{"formula": "PdTe2O6F2", "sg": "P-3", "xc": "rev-vdW-DF2", "formation energy [eV/atom]": -0.9}
{"formula": "NiCo2Si2", "sg": "P3m1", "xc": "DFT-PBEsol", "density of states within about 0.2 eV of the Fermi level [states/eV per atom]": 0.804, "spin polarisation near the Fermi level [%]": -39.90, "largest spin moment on one atom [μB]": 1.536}
{"formula": "Hg4ZnSe2Te3", "sg": "I-4m2", "case": "(001) in-plane biaxial strain of -0.5%", "xc": "DFT (r2SCAN)", "strain normal to the (001) plane [%]": 0.690}
{"formula": "silver tetracyanoborate", "sg": "P-43m", "case": "+1.6% [001] uniaxial strain, lateral dimensions fixed", "xc": "DFT (r2SCAN)", "remark": "doubtful", "hole mass (harmonic mean over directions) [m_e]": 4.781}
{"formula": "PbCd3Te4", "sg": "P-43m", "xc": "DFT-PBEsol", "bulk modulus [GPa]": 37}
{"formula": "ZnBa2S3", "sg": "Pnma", "case": "(001) in-plane biaxial strain of +0.8%", "expt.": "unstrained ZnBa2S3 (Pnma): band gap 3.18 eV (powder, optical absorption spectrum)", "xc": "DFT (r2SCAN)", "computed band gap [eV]": 2.3}
{"formula": "MoNb4Ta4", "sg": "I4/mmm", "xc": "PET-OMat-S (machine-learned potential)", "lowest optical phonon at the zone centre (negative if imaginary) [cm⁻¹]": 87.45}
{"formula": "Mo3NbS4Se4", "sg": "P-6m2", "xc": "rev-vdW-DF2", "formation energy [eV/atom]": -0.9}
{"formula": "CsCl-type RuV", "case": "pressurized to 16 GPa", "expt.": "RuV (Pm-3m) at ambient pressure: volume 13.50 Å³/atom (diffraction)", "xc": "DFT (r2SCAN)", "volume [Å³/atom]": 13}
{"formula": "Ru2CaBGe2", "sg": "P4/mmm", "xc": "WC", "density of states within about 0.2 eV of the Fermi level [states/eV per atom]": 0.368}
{"formula": "Ga2PdCo2IrMn2", "sg": "P-4m2", "case": "pressurized to 4 GPa", "xc": "DFT (r2SCAN)", "change in volume [%]": -2.146}
{"formula": "Sc3InN4", "sg": "R3m", "case": "(0001) in-plane biaxial strain of +1.2%", "xc": "evGW0@r2SCAN", "computed smallest direct gap [eV]": 2.585}
{"formula": "CuKCs4O2S", "sg": "P4/mmm", "xc": "DFT (r2SCAN)", "formation energy [eV/atom]": -1.2}
{"formula": "RbIF6", "sg": "R-3m", "xc": "DFT-PBEsol", "bulk modulus [GPa]": 15}
{"formula": "GaIr2Ti", "sg": "I4/mmm", "case": "uniaxial strain ε = -3% along [001]", "xc": "DFT-PBEsol", "density of states within about 0.2 eV of the Fermi level [states/eV per atom]": 0.250, "mean Fermi velocity [10⁵ m/s]": 6.881, "energy relative to the unstrained cell [meV/atom]": 9.895, "uniaxial stress, positive in tension [GPa]": -7.651}
{"formula": "TiLi2Ag2S4", "sg": "I-42m", "case": "uniaxial strain ε = +2% along [001]", "xc": "DFT (r2SCAN)", "median energy of the optical transitions [eV]": 4.542, "energy relative to the unstrained cell [meV/atom]": 0.679, "uniaxial stress, positive in tension [GPa]": 0.582}
{"formula": "BiAuCs2", "sg": "Cmcm", "xc": "TASK", "mean electron effective mass [m_e]": 0.71}
{"formula": "Gd3NbO7", "sg": "C2221", "xc": "DFT (r2SCAN)", "net magnetic moment [μB/atom]": 1.9}
{"formula": "Ga2Zn3CdAg2S8", "sg": "P1", "case": "uniaxial strain ε = -3% along [010]", "xc": "SevenNet-0 (machine-learned potential)", "energy relative to the unstrained cell [meV/atom]": 3.460, "uniaxial stress, positive in tension [GPa]": -1.647}
{"formula": "InRhFeHf", "sg": "P42/mmc", "xc": "DFT (r2SCAN)", "density of states within about 0.4 eV of the Fermi level [states/eV per atom]": 0.305, "energy relative to the F-43m order [meV/atom]": 5.297}
{"formula": "Al2SrP2", "sg": "P63/mmc", "xc": "MACE-MPA-0 (machine-learned potential)", "remark": "without LO-TO splitting", "highest zone-center phonon frequency [cm-1]": 406}
{"formula": "PX-phase lead titanate", "xc": "AK13", "hole mass (harmonic mean over directions) [m_e]": 1.233}
{"formula": "nitrogen", "sg": "Immm", "case": "pressurized to 1.5 GPa", "expt.": "N2 (Pa-3): optical gap 8.5 eV (film, 6 K, VUV absorption)", "xc": "DD-r2SCANH", "computed band gap [eV]": 13.7}
{"formula": "Ge2MoTe4", "sg": "C2/m", "xc": "DFT (r2SCAN)", "density [g/cm³]": 6.092, "mean distance to the nearest neighbour [Å]": 2.684, "lattice constant a [Å]": 16.88, "lattice constant b [Å]": 3.563, "lattice constant c [Å]": 7.599, "β of the conventional cell [°]": 116.3}